Calculated properties

CuSc2O [R3m] (+3% biaxial strain in the (0001) plane, other dimensions held) was studied in r2SCAN meta-GGA, where its theoretical band gap equals 0.0 eV.
Within DFT (PBEsol), HfTaNbIr [F-43m, cubic] is found to have a bulk modulus of 219 GPa.
HfAsBi [P4/nmm, tetragonal] was studied in r2SCAN meta-GGA (remark: doubtful), where its density of states within about 0.4 eV of the Fermi level equals 0.168 states/eV per atom.
ZrZnSb₂ [Amm2, orthorhombic] was studied in MS-PBEl (remark: doubtful: it includes the strain energy of another functional's geometry), where its energy of formation equals -0.4 eV/atom.
Within PET-OMAD-S (machine-learned potential), RbKCd₂As₂ [P-3m1, trigonal] (same cell size and shape as RbKCd₂P₂) is found to have a lowest optical phonon at the zone centre (negative if imaginary) of 34.59 cm⁻¹.
Experimentally, unstrained Si3N4 (Fd-3m) has a band gap of 5.05 eV. Within MGGAC, spinel silicon nitride (+1% isotropic strain within the (111) plane) is found to have a theoretical smallest direct gap of 4.261 eV.
Within DFT-LDA, NiAlP [F-43m, cubic] is found to have a density of states within about 0.2 eV of the Fermi level of 0.181 states/eV per atom, a mean Fermi velocity of 4.925 10⁵ m/s, a shear modulus (Hill average) of 51.78 GPa, a Young's modulus (Hill average) of 140.1 GPa, an elastic constant C11 of 196.3 GPa and an elastic constant C12 of 140.1 GPa.
Within AM05, MgRhNi2C [P4/mmm] (on the lattice of MgCoNi2C) is found to have a density of states within about 0.2 eV of the Fermi level of 0.431 states/eV per atom and a largest spin moment on one atom of 0.000 μB.
Within HISS, NaRb2TlCl6 [R-3] is found to have a volume of 29 Å³/atom.
vanadium pentasulfide (V₂S₅) [C2/c, monoclinic] (same cell size and shape as Ta₂S₅) was studied in r2SCAN meta-GGA, where its density of states within about 0.4 eV of the Fermi level equals 0.365 states/eV per atom.
Within DFT (PBEsol), MgSb₂ [I4₁22, tetragonal] is found to have a mean electron mass of 0.17 m_e.
Within r2SCAN meta-GGA, LaInSe₂ [R3m, rhombohedral] is found to have a theoretical band gap of 1.5 eV.